Simulation summary

## GeBi₂Te₄ (space group R3m)
LDA results
volume: 30.7 Å³/atom
observed: GeBi2Te4 (R-3m): volume 29.61 Å³/atom (diffraction)

## TaNbC (space group P3m1), (11-20) surface, 6.2 Å film
LDA results
density of states within about 0.2 eV of the Fermi level: 0.901 states/eV per atom

## Mo₂SeS₃ (space group Cm), two-dimensional (2D) nanosheet, 1 ML
LDA results
remark: doubtful
ionization potential: 5.71 eV

## WMo₂N₃ (space group P6̄m2)
PET-MAD-S 1.6 (machine-learned potential) results
remark: without LO-TO splitting
highest zone-center phonon: 526 cm-1

## VFeSb (space group F4̄3m)
PBE results
lattice constant a: 5.795 Å
density: 7.801 g/cm³
mean distance to the nearest neighbour: 2.509 Å
shortest distance between two atoms: 2.509 Å
observed: a = 5.823 Å (MgAgAs type (half-Heusler))

## Pb₂ZrTiO₆ (space group I4mm)
PBE results
volume: 14.2 Å³/atom

## Cs6OBr3Cl (space group R-3c)
PBEsol results
elastic Debye temperature: 126.9 K

## InGaSeS (space group P3m1)
PET-OMat-S+D3(BJ) (machine-learned potential) results
energy of mixing from In2SeS and Ga2SeS in the P-6m2 structure: 28.66 meV/atom

## ZrPtSi (space group Pnma), (001) surface, 11.4 Å film
PW91 results
calculated band gap: 0.00 eV

## LuFeNiB₂C (space group I4̄m2)
SCAN results
largest spin moment on one atom: 1.510 μB

## NiAl (space group P4/mmm), (001) biaxial strain, ε∥ = -1%
PBE results
lattice constant a: 2.864 Å
lattice constant c: 2.939 Å

## YGa₃ (space group P6₃/mmc), neutral Y vacancy, 24-atom supercell, Ga-rich conditions
AM05 results
remark: doubtful: it includes the strain energy of another functional's geometry
formation energy: 0.86 eV

## LiLaTiO₄ (space group P4/nmm), (100) surface plane, 3.8 Å slab
PBE results
ionization potential: 5.90 eV

## SrCdSi3 (space group I4mm), (100) surface, 7.0 Å film
PBEsol results
work function: 3.46 eV

## 3R-MoTe₂
rVV10 results
volume: 26.8 Å³/atom
observed: MoTe2 (P63/mmc): volume 24.96 Å³/atom (diffraction)

## PbCdSeTe (space group R3m)
SevenNet-0 (machine-learned potential) results
remark: without LO-TO splitting
highest zone-center phonon: 131 cm-1

## AlInO₃ (space group R3c), (112̄0) surface plane, 10.3 Å slab
WC results
ionization potential: 6.59 eV

## BaCdSbF (space group P4/nmm), (100) surface plane, 7.0 Å slab
r2SCAN+D3(BJ) results
electron affinity: 2.71 eV

## Sn4Si4C5Ge3 (space group Pm), B substituting for C (next to 2 Si and 2 Sn), 1 in 10
r2SCAN results
substitution energy: -1.04 eV

## GeSi3 (space group Amm2), neutral Ge-on-Si antisite (next to 4 Si), under +0.75% of biaxial strain in the (11-20) plane, 32-atom cell
PBE results
calculated widest gap near the Fermi level: 0.242 eV
calculated gap between filled and empty levels: 0.242 eV

## Si₃C₂Ge (space group P2₁), P replacing C (site 1 of 2), site fraction 1/8
PET-OMat-S (machine-learned potential) results
substitution energy: 0.88 eV

## Ti₂Ag (space group I4/mmm), (001) surface plane, 18.1 Å slab
EAM (force field) results
surface energy: 1.65 J/m2

## Zn₂SiGeN₄ (space group Pc)
PBEsol results
mean distance from Si to its 4 nearest neighbours: 1.761 Å

## ε-FeSi (space group P213), (001) surface, 4.5 Å film
HSEsol results
remark: doubtful
calculated smallest direct gap: 0.793 eV
observed: bulk FeSi (cubic FeSi (B20), P213): smallest direct gap 0.07 eV (single crystal, 7 K, spectroscopic ellipsometry)